Computed values

InGeTe3 [R-3] / LDA (remark: doubtful) / mh* (harmonic average over directions): 0.317 m0
BaRu3Cu2 [P6/mmm] / GGA-PBEsol / frequency of the lowest Γ-point optical mode (negative values denote imaginary frequencies): -101.6 1/cm
Si2GeC3 [Cm], +0.8% isotropic strain within the (100) plane / HSE / calculated min. direct gap: 2.592 eV
UGeS [P4/nmm] / GGA-PBEsol / a: 3.760 angstrom / unit-cell parameter c: 7.949 angstrom / crystallographic density Dx: 10.13 g/cm^3 / average nearest-neighbor distance: 2.679 angstrom; vs experiment: a = 3.82 Å (X-ray powder diffraction), density = 9.43 g/cm³ (tetragonal, X-ray density)
La2AlSi2 [Immm] / r²SCAN / volume: 24 A^3/atom
TiNbPd8 [P4/m] / r²SCAN / DOS within ~0.2 eV of EF: 0.841 states/eV per atom
TaIr2 [Cmmm] / v2-sregTM / DOS within ~0.2 eV of EF: 0.476 states/eV per atom
CrRh2 [I4/mmm] / MACE-MPA-0 (machine-learned potential) / isotropic shear modulus μ (Hill approximation): 120.5 GPa / aggregate Young's modulus Y (VRH): 303.3 GPa / elastic constant C11: 397.2 GPa / elastic constant C12: 84.17 GPa / elastic constant C13: 138.5 GPa / elastic constant C33: 369.4 GPa
CoFeBi2O8 [Cmmm], +1.5% isotropic strain within the (100) plane / r²SCAN / magnetic moment per atom: 0.4 μB/atom
Ir7Sn [Fm-3m], +2.4% uniaxial strain along [110] / MVS / DOS within ~0.2 eV of EF: 0.666 states/eV per atom
Sr2Ni4GeP3 [Amm2] / r²SCAN / DOS within ~0.2 eV of EF: 0.546 states/eV per atom
Ti2WGe2 [P4/mbm] / GGA-PBEsol / DOS within ~0.2 eV of EF: 0.383 states/eV per atom / isotropic shear modulus μ (Hill approximation): 95.97 GPa / aggregate Young's modulus Y (VRH): 244.4 GPa / elastic constant C11: 298.6 GPa / elastic constant C12: 191.2 GPa / elastic constant C13: 109.0 GPa